Simulation summary

Calculations on Ta3Ge5 [P4/mmm] with PET-OMAD-S (machine-learned potential) (remark: without LO-TO splitting) yield a maximum zone-center phonon frequency (no LO-TO splitting) of 206 1/cm.

With SevenNet-0+D3(BJ) (machine-learned potential), we obtain for InGa7Te8 [P3m1] (remark: without LO-TO splitting) a maximum zone-center phonon frequency (no LO-TO splitting) of 256 1/cm.

With GGA-PBEsol, we obtain for ZnIn2S4 [I-4] an incompressibility of 36 GPa.

Calculations on InGa4P3As2 [R3m] (-1% biaxial strain in the (10-10) plane) with MACE-MPA-0+D3(BJ) (machine-learned potential) yield a cell volume per atom of 22.1 A^3/atom.

Experimentally, KO3Cl (P21/m) has a band gap of 8.0 eV (reflection and photoemission yield spectra). Calculations on KO3Cl phase II [R3m] with HSE06@PBE yield a theoretical Eg of 6.67 eV.

With GGA-PBE, we obtain for Ag5CuSn2 [Pm] (+0.5% uniaxial strain along [100]) a near-Fermi-level density of states (DOS, window half-width ≈ 0.2 eV) of 0.262 states/eV per atom.

With GGA-PBEsol, we obtain for ZrTi2GeO8 [P2] (remark: doubtful) a harmonic mean of the directional hole effective masses of 3.836 m_e.

Calculations on IrPd2Au3 [C2/m] (biaxially strained by -0.8% in the (100) plane) with GGA-PBEsol yield a longest Au bond length in the first coordination shell of 2.865 Å and a strain along the (100) plane normal of 0.975 %.

When CdCO3 (R-3c) is measured, the volume is 11.39 Å³/atom (diffraction). Calculations on calcite-type CdCO3 with MACE-MPA-0 (machine-learned potential) yield a cell volume per atom of 12.0 A^3/atom.

With GGA-PBEsol, we obtain for InAlPSb [Pmm2] a longest In bond length in the first coordination shell of 3.235 Å.

Calculations on HfZrSnO6 [P3m1] with vdW-DF-cx yield an electron effective mass of 0.64 m_e.

Calculations on WMo [Cmmm] (+1.5% uniaxial strain along [001]) with MACE-MPA-0 (machine-learned potential) yield a lowest zone-centre optic mode frequency (negative when imaginary) of 147.6 1/cm.

With GGA-PBEsol, we obtain for SiGe2Sb4 [P21/m] a formation enthalpy of 0.31 eV/atom.

As measured, PdMn (P4/mmm) has an ordered moment of 4.4 μB (for Mn, neutron diffraction). With GGA-PBEsol, we obtain for B2 PdMn [Pm-3m] (remark: not the ground state) a largest local magnetic moment (spin contribution) of 3.881 μ_B.

With PBE+U, we obtain for Li4Mn3AlO8 [C2] a formation enthalpy of -2.35 eV/atom.

With optB86b-vdW, we obtain for Mg3Cd4SeTe6 [Cm] a harmonic mean of the directional hole effective masses of 0.284 m_e.

Calculations on Mn2NiCdSb2 [R3m] with GGA-PBEsol yield a cell volume per atom of 20.0 A^3/atom.

As measured, NaInTe2 (I4/mcm) has a volume of 31.53 Å³/atom (diffraction). With r²SCAN, we obtain for NaInTe2 [I4/mcm] a cell volume per atom of 31.8 A^3/atom.

Calculations on PbHfO2S [P4/mmm] (at p = 7.5 GPa) with GGA-PBE yield a cell volume per atom of 16.6 A^3/atom.

With HSE06, we obtain for Tl2Ga2SSe3 [P3m1] (remark: doubtful: the step to a band edge, which was taken from another method's bands, may not hold here) a theoretical Eg of 0.43 eV.

With GGA-PBE, we obtain for ZrN [P63/mmc] a lowest zone-centre optic mode frequency (negative when imaginary) of 171.9 1/cm.

With PET-MAD-S 1.6 (machine-learned potential), we obtain for CdZn3S2Te2 [Cmm2] (biaxially strained by -1% in the (010) plane) a cell volume per atom of 25.0 A^3/atom.

With GGA-PBEsol, we obtain for an atomically thin sheet of MnTe (with the lattice vectors of CuTe) a magnetization M of 0.74 μB per atom.

Calculations on LiMn6In3Sb3 [P-6m2] with SevenNet-0 (machine-learned potential) (remark: without LO-TO splitting) yield a maximum zone-center phonon frequency (no LO-TO splitting) of 281 1/cm.